First-principles data

GGA-PBEsol run on Cr2Ru (space group I4/mmm) finished: mean atomic volume = 12.0 Å3/atom
r2SCAN+rVV10 run on NiPd2Te2 (space group Ibam) finished: mean atomic volume = 18.4 Å3/atom
r²SCAN run on orthorhombic Cs2CeO3 (space group Cmc21) finished: mean atomic volume = 24.1 Å3/atom
r2SCAN+U run on cubic V2SiO4 (space group Fd-3m) finished: mean atomic volume = 10.0 Å3/atom
r2SCAN+rVV10 run on orthorhombic CdAsP (space group I212121) finished: mean atomic volume = 23.4 Å3/atom
HSE run on monoclinic CuCd2AlS4 (space group Cm) finished: mean atomic volume = 23.0 Å3/atom
r²SCAN run on orthorhombic Tb4CS2 (space group Cmmm) finished: mean atomic volume = 22.9 Å3/atom
r²SCAN run on K2LiInAs2 (space group Cmce) finished: mean atomic volume = 26.8 Å3/atom; vs experiment: volume 26.55 Å³/atom (diffraction)